gold gallium silicide (AuGaSi) (No. 216)
functional: RPBE
density of states within about 0.2 eV of the Fermi energy: 0.359 states/eV per atom
average electron speed at the Fermi level: 10.05 10⁵ m/s

B2Al4AsPSb4 (P3m1)
functional: PET-OMAD-S+D3(BJ) (machine-learned potential)
min. optical phonon freq. at Γ (imag. as negative): 27.66 cm⁻¹

intermetallic FeCoNi (No. 107), at 8 GPa
functional: PBE
net spin moment: 1.60 μB per atom
expt.: Fe0.3333Co0.3333Ni0.3333 (alloy, Fm-3m) at ambient pressure: saturation moment per atom 1.7 μB (5 K, SQUID magnetometry)

berlinite (AlPO4) (No. 152)
functional: r2SCANh
calculated minimum direct band gap: 7.346 eV

ordered Sc0.8Al0.2N (No. 166)
functional: PET-OMAD-S (machine-learned potential)
E_f: -1.92 eV atom⁻¹

CoNbO2S2 (Pm), at 8 GPa
functional: PBEsol
average volume per atom: 12.5 Å³ per atom

α-LiAlO2 (R-3m), +2.4% biaxial strain in the (0001) plane, other dimensions held
functional: PBEsol
mean nearest-neighbor separation: 1.991 angstrom
shortest O–neighbor distance in the first coordination shell: 1.941 angstrom
longest O–neighbour distance in the first coordination sphere: 2.140 angstrom

ordered Sr0.5Ca0.5MnBi2 (No. 99), -1.2% uniaxial strain along [100]
functional: PBE
remark: not the ground state
average volume per atom: 28.8 Å³ per atom

beryllium cadmium oxide (BeCd3O4) (No. 8)
functional: PBE
remark: doubtful: the gap is so narrow that the bands may be inverted
hole conductivity effective mass (directional harmonic mean): 0.245 m_e

tantalum zirconium nitride (TaZrN2) (No. 187), on the lattice of HfZrN2
functional: PBEsol
ρ0λ along c: 5.286 10⁻¹⁶ Ω m²

AlBNP (No. 156)
functional: r2SCAN+D3(BJ)-ATM
modulus of rigidity (Hill average): 127.0 GPa
isotropic Young's modulus in the Voigt–Reuss–Hill (VRH) scheme: 308.2 GPa
c11: 395.5 GPa
c12: 85.33 GPa
c13: 59.38 GPa

Al3Ta3N8 (P-6), at 15 GPa
functional: HSE06@PBE
calculated minimum direct band gap: 2.862 eV